Calculated properties

## Mg1 O2 Zn1 [R$\bar{3}$m, no. 166], +3% [11$\bar{2}$0] uniaxial strain
PBE0 results
theoretical band gap: 4.68 eV
measured: Mg0.5Zn0.5O (alloy): band gap = 4.5 eV (film)

## CaCu5-type LaCo5 [P6/mmm]
PBEsol results
volume: 13.9 Å³/atom
measured: volume = 14.96 Å³/atom (diffraction)

## C1 Ge1 Si6 [Pm, no. 6], -4.5% biaxial strain parallel to (001), zero out-of-plane strain
PBE results
remark: doubtful
energy relative to the unstrained cell: 59.04 meV/atom

## hieratite (KSF), biaxial ε$_{∥}$ = +3%, (001) plane
PBE results
volume: 16.3 Å³/atom
measured: unstrained K2SiF6 (Fm-3m): volume = 14.99 Å³/atom (diffraction)